Calculated properties

When cubic BaCl2 (space group Fm-3m) (+1.5% uniaxial strain along [001], other dimensions held) is calculated with DFT (LDA), the hole conductivity effective mass (directional harmonic mean) is 1.059 m_0, the strain energy per atom is 1.193 meV atom⁻¹ and the longitudinal stress in uniaxial tension (+) or compression (−) is 0.901 GPa.
When HfZrO4 (space group P4/mmm) is calculated with DFT-PBE, the formation energy from the elements is -3.37 eV/atom.
Experimentally, ScN (rock salt, Fm-3m) has a band gap of 1.2 eV (ARPES). We ran RPBE on h-scandium mononitride (space group #194) and found that its calculated energy gap is 0.51 eV.
As measured, unstrained TiO2 (anatase, I41/amd) has an electron mass of 1 m_e (smallest effective mass, slightly oxygen-deficient). When rutile TiO2 (space group P42/mnm) (+2.4% biaxial strain in the (110) plane, other dimensions held) is calculated with DFT-PBEsol (remark: doubtful), the conduction-band effective mass is 0.92 m_0.
We ran DFT-PBEsol on Mg<sub>4</sub>As<sub>2</sub>Se (space group #123) and found that its formation energy from the elements is -0.51 eV/atom.
As measured, BN (cubic, F-43m) has an electronic permittivity of 4.5 (300 K). When w-BN (space group P63mc) is calculated with PBE+D3(BJ), the softest optical mode frequency at q = 0 (negative if unstable) is 473.1 cm⁻¹ and the average ε<sub>∞</sub> is 4.608.
We ran PET-OMAD-S (machine-learned potential) on B31 nickel monosilicide ((001)-plane biaxial strain: -1%) and found that its strain energy per atom is 2.093 meV atom⁻¹ and its ⟨σ<sub>∥</sub>⟩ (tension positive) is -2.852 GPa.
Measurements on CdSe (P63mc) find a volume of 28.05 Å³/atom (diffraction). We ran DFT-PBEsol on zinc-blende cadmium(II) selenide (space group #216) and found that its average volume per atom is 28.2 Å^3/atom.